{"formula": "Co1 Ge1 Ir1 Ti1", "sg": "I-4m2", "xc": "PET-OMat-S (machine-learned potential)", "remark": "without LO-TO splitting", "highest optical phonon frequency at Γ [cm-1]": 274}
{"formula": "Mg5 O6 Zn1", "sg": "P4/mmm", "case": "at a pressure of 6 GPa", "xc": "PBEsol", "remark": "without LO-TO splitting", "highest optical phonon frequency at Γ [cm-1]": 672}
{"formula": "Al1 B2 Ga1 Sb4", "sg": "Amm2", "xc": "PBEsol", "remark": "without LO-TO splitting", "highest optical phonon frequency at Γ [cm-1]": 517}
{"formula": "ScCdNi4", "sg": "F-43m", "case": "on the lattice of ScMnNi4", "xc": "r²SCAN", "remark": "without LO-TO splitting", "highest optical phonon frequency at Γ [cm-1]": 372}
{"formula": "In6 Lu1 O2 Sc1", "sg": "Fm-3m", "xc": "MACE-MPA-0 (machine-learned potential)", "remark": "without LO-TO splitting", "highest optical phonon frequency at Γ [cm-1]": 1356}
{"formula": "Mg3BN3", "sg": "P4/mmm", "case": "at 10 GPa", "xc": "LDA", "remark": "without LO-TO splitting", "highest optical phonon frequency at Γ [cm-1]": 1819}
{"formula": "Al1 B1 Ga4 N6", "sg": "R3", "case": "at a pressure of 4 GPa", "xc": "HSE06", "remark": "without LO-TO splitting", "highest optical phonon frequency at Γ [cm-1]": 826}
{"formula": "InAl5P6", "sg": "P3m1", "xc": "r²SCAN", "remark": "without LO-TO splitting", "highest optical phonon frequency at Γ [cm-1]": 479}
{"formula": "C2 Mg1 O6 Sr1", "sg": "R-3", "case": "under biaxial strain of +2% in the (0001) plane", "xc": "r²SCAN", "remark": "without LO-TO splitting", "highest optical phonon frequency at Γ [cm-1]": 1438}
{"formula": "Ag1 Pd1 Y2", "sg": "P4/mmm", "case": "under biaxial strain of +2% in the (110) plane", "xc": "PET-OMat-S (machine-learned potential)", "remark": "without LO-TO splitting", "highest optical phonon frequency at Γ [cm-1]": 149}
{"formula": "B1 K1 N2 Na2", "sg": "I4/mmm", "xc": "PBEsol", "remark": "without LO-TO splitting", "highest optical phonon frequency at Γ [cm-1]": 1667}
{"formula": "GeSi3", "sg": "P-4m2", "case": "at 0.5 GPa", "expt.": "Si0.75Ge0.25 (diamond-type random alloy, Fd-3m): highest zone-centre phonon = 502 cm⁻¹ (film, 300 K, Raman scattering)", "xc": "r²SCAN", "remark": "without LO-TO splitting", "highest optical phonon frequency at Γ [cm-1]": 498}